Computed values

Calculations on TiSiO4 in Cc with RPBE (remark: doubtful: it includes the strain energy of another functional's geometry) yield a ΔHf of -2.78 eV/atom.
Calculations on Ge₂Si₅C₅ in P3m1 (at 1 GPa) with SCAN yield an electronic density of states near the Fermi level (within about 0.4 eV) of 0.202 states/eV per atom.
Calculations on tetragonal perovskite lead titanate with revPBE+U yield an atomic volume of 14.9 Å³/atom. Experiment gives it a volume of 12.63 Å³/atom (diffraction).
Calculations on Ti2SiGe in C2/m with LAK yield an atomic volume of 15.5 Å³/atom.
With PBE, we obtain for CeAu₄Si₂ in Cmmm ((100)-plane biaxial strain: +3%, cell clamped out of plane) (remark: doubtful) an electronic density of states near the Fermi level (within about 0.2 eV) of 1.374 states/eV per atom and a strain energy Es of 25.42 meV/atom.
With SevenNet-0 (machine-learned potential), we obtain for TaSi₇C₈ in R3m an atomic volume of 10.9 Å³/atom.
Calculations on β-Zr₂N₂S with PBEsol yield an ε(0) of 22.3.
With PET-MAD-S 1.6 (machine-learned potential), we obtain for TaCu in R3̄m an atomic volume of 15.2 Å³/atom.
Calculations on trigonal selenium in P3₂21 (under biaxial strain of -1% in the (0001) plane) with PBE+D3(BJ) yield an atomic volume of 24.1 Å³/atom. As measured, unstrained Se (P3221) has a volume of 27.10 Å³/atom (diffraction).
Calculations on PbSi in I4̄m2 with PBEsol yield an atomic volume of 23.4 Å³/atom.
With PET-MAD-S 1.6+D3(BJ) (machine-learned potential), we obtain for AlB₇N₆P₂ in Cm an atomic volume of 10.9 Å³/atom.
With AM05, we obtain for palladium silicide in P6₃/mmc (at 4.5 GPa) an atomic volume of 13.5 Å³/atom. In experiments on Pd2Si (P-62m) at ambient pressure, the volume is 13.94 Å³/atom (diffraction).